We ran r2SCAN on Al4 Pd2 Sc1 Y1 (space group Amm2, No. 38) and found that its atomic volume is 18 Å³ per atom.

We ran r2SCAN on Al3 Au4 Hf1 (space group R-3m, No. 166) and found that its atomic volume is 17 Å³ per atom.

We ran r²SCAN+U on Ag1 Bi1 Fe2 O8 (space group P1, No. 1) and found that its atomic volume is 13 Å³ per atom.

We ran r2SCAN on Ho1 Ni1 Si2 (space group Cmcm, No. 63) and found that its atomic volume is 16 Å³ per atom.

We ran r2SCAN on B4 La1 Ru4 (space group P4<sub>2</sub>/n, No. 86) and found that its atomic volume is 13 Å³ per atom. Experiment gives it a volume of 12.68 Å³/atom (diffraction).

When Ag4 Al1 Sr2 Zn3 (space group P-4m2, No. 115) is calculated with r2SCAN, the atomic volume is 22 Å³ per atom.

We ran r²SCAN+rVV10 on Cm<sub>4</sub>O<sub>3</sub>Br<sub>4</sub> (space group Pmm2, No. 25) and found that its atomic volume is 22 Å³ per atom.

We ran r2SCAN on Al1 Cr1 W1 (space group P3m1, No. 156) and found that its atomic volume is 14 Å³ per atom.

When Cu1 Ge1 Se3 (space group C2/m, No. 12) is calculated with r²SCAN+rVV10, the atomic volume is 23 Å³ per atom.

When ScFe2Ga (space group Pmma) is calculated with r2SCAN, the atomic volume is 15 Å³ per atom.

When Au2 La5 Sn1 (space group I4/mcm, No. 140) is calculated with r2SCAN, the atomic volume is 31 Å³ per atom.

We ran r²SCAN+rVV10 on C4H8N2O3 (space group P21/c) and found that its atomic volume is 8 Å³ per atom. As measured, it has a volume of 8.33 Å³/atom (100 K, diffraction).

We ran r²SCAN+rVV10 on Cd1 Cl6 Pb1 Zn1 (space group P-31c, No. 163) and found that its atomic volume is 25 Å³ per atom.

When C<sub>11</sub>H<sub>11</sub>ClN<sub>2</sub>Sn (space group P-1, No. 2) is calculated with r²SCAN+rVV10, the atomic volume is 11 Å³ per atom.

When Al5 La6 Mg1 (space group Cmmm, No. 65) is calculated with r2SCAN, the atomic volume is 28 Å³ per atom.

When ZrTi2Ni3PdAs4 (space group Pm) is calculated with r2SCAN, the atomic volume is 16 Å³ per atom.

We ran r²SCAN+rVV10 on S5 Se1 Sn4 (space group C2/m, No. 12) and found that its atomic volume is 26 Å³ per atom.

When Mn3 Sc2 Si5 (space group Ibam, No. 72) is calculated with r2SCAN, the atomic volume is 14 Å³ per atom.

When MnPdTe3 (space group Pm) is calculated with r²SCAN+rVV10, the atomic volume is 26 Å³ per atom.

We ran r²SCAN+rVV10 on BaHfSb2 (space group R-3m) and found that its atomic volume is 32 Å³ per atom.

When Mg3 Pt4 Zr1 (space group P4/mmm, No. 123) is calculated with r2SCAN, the atomic volume is 16 Å³ per atom.

We ran r2SCAN on Ag2 Ba8 Pt1 (space group C2/m, No. 12) and found that its atomic volume is 51 Å³ per atom.

We ran r2SCAN on Ni8 Sc1 Y3 (space group R3m, No. 160) and found that its atomic volume is 15 Å³ per atom.

When Rb2Cd2Se2S (space group C2/m) is calculated with r²SCAN+rVV10, the atomic volume is 31 Å³ per atom.